claudetite II (arsenic(III) oxide)
functional: DFT (r2SCAN)
remark: without LO-TO splitting
highest zone-center phonon: 850 cm-1
observed: highest zone-centre phonon = 814 cm⁻¹ (Raman)

BaLa2SiO3N2 (space group P4/mbm)
functional: r2SCAN+rVV10
theoretical band gap: 2.24 eV

Ca$_2$Hf$_3$C$_3$O$_2$ (space group I4/mmm, No. 139)
functional: DFT (r2SCAN)
surface energy of the lowest termination of the easiest face: 0.56 J/m²

Au$_2$Nb$_4$N$_3$ (0001) surface (space group R$\bar{3}$m, No. 166), slab: large
functional: RPBE
adsorption energy of H by RPBE: 0.09 eV
adsorption energy of OH by RPBE: 0.74 eV
adsorption energy of H less that of OH by RPBE: -0.65 eV

BiCu$_{16}$Hg$_8$Si$_7$Te$_{31}$I (space group Cm, No. 8)
functional: DFT (r2SCAN)
formation energy: -0.14 eV/atom

Ag$_4$HgGe$_2$S$_7$ (space group Cc, No. 9)
functional: HSE06 with spin-orbit coupling where it matters, averaged at 300 K, over all directions
mean hole mass in HSE06: 1.74 mₑ

Y6Mg6N4Se7Br2F2 (space group C2/m), (20-3) surface
functional: DFT (r2SCAN)
adsorption energy of whole H2 in r2SCAN: -0.15 eV

LiAlSnTa$_2$WO$_{12}$ (space group P$\bar{4}$2$_1$m, No. 113)
functional: hybrid DFT (HSE06)
theoretical least direct gap: 4.34 eV

Ra2Ba2O(O2)3 (space group Pmma)
functional: r2SCAN+rVV10
formation energy: -2.21 eV/atom

B-type terbium sesquioxide
functional: DFT (r2SCAN)
mean surface energy of the equilibrium shape: 1.12 J/m²
share of the equilibrium shape on its main form of face: 27 %
flatness of the equilibrium shape: 1.27
elongation of the equilibrium shape: 1.02
sphericity of the equilibrium shape: 0.88
formation energy of a 5 nm particle: -3.716 eV per atom

Zr$_3$Ir$_3$SiP$_2$ (space group Pnma, No. 62)
functional: DFT (r2SCAN)
magnetic moment: 0.00 μB/atom

SnPO$_4$ (space group C2, No. 5)
functional: DFT (r2SCAN)
formation energy: -2.10 eV/atom

PbY$_{16}$Ni$_{15}$O$_{56}$ (space group R$\bar{3}$m, No. 166)
functional: r2SCAN+U
formation energy: -2.22 eV/atom

La$_2$Ta$_2$O$_7$Cl$_2$ (space group C2/m, No. 12)
functional: DFT (r2SCAN)
density: 6.94 g/cm³
energy above competing phases: -5 meV/atom
cohesive energy: 6.87 eV/atom

Zn4BeO5 (space group Cmc21)
functional: hybrid DFT (HSE06)
formation energy: -1.77 eV/atom

GaVO$_4$ (gallium vanadate) (space group C2/m, No. 12)
functional: DFT (r2SCAN)
magnetic moment: 0.00 μB/atom

ZnSnP$_2$ (zinc tin phosphide) (space group Cm, No. 8)
functional: DD-RSH-CAM with spin-orbit coupling
theoretical band gap: 1.37 eV
observed: ZnSnP2 (I-42d): band gap = 1.45 eV (298 K)

Cu$_2$GaAlTe$_4$ (space group I$\bar{4}$, No. 82), H$_{i}$ center
functional: the study of a defect (r2SCAN, against HSE06's band edges)
defect's formation energy in mid-gap, under the growth that favours it: 1.84 eV

Ti$_{26}$Ta$_3$Nb$_3$N$_{32}$ (space group R3m, No. 160)
functional: DFT (r2SCAN)
volume: 9.7 Å³/atom

KNH$_2$ (potassium amide) (space group P2$_1$/m, No. 11)
functional: G₀W₀@r2SCAN
theoretical band gap by G0W0: 5.07 eV

RbGaGe$_4$Se$_{10}$ (space group I$\bar{4}$, No. 82)
functional: the study of doping limits (r2SCAN+rVV10, against HSE06's band edges)
p-type doping limit above the valence-band top: 0.95 eV
n-type doping limit below the conduction-band bottom: 0.86 eV
lower doping limit: 0.86 eV

Sb$_8$Te (space group P$\bar{3}$m1, No. 164)
functional: r2SCAN+D4
theoretical band gap: 0.00 eV

CdMo$_4$S$_8$ (space group P6$_3$/mmc, No. 194)
functional: hybrid DFT (HSE06)
theoretical least direct gap: 1.19 eV
theoretical band gap with spin-orbit coupling: 0.73 eV

K$_3$NbTeS$_3$ (space group Pnma, No. 62)
functional: r2SCAN+rVV10
formation energy: -1.34 eV/atom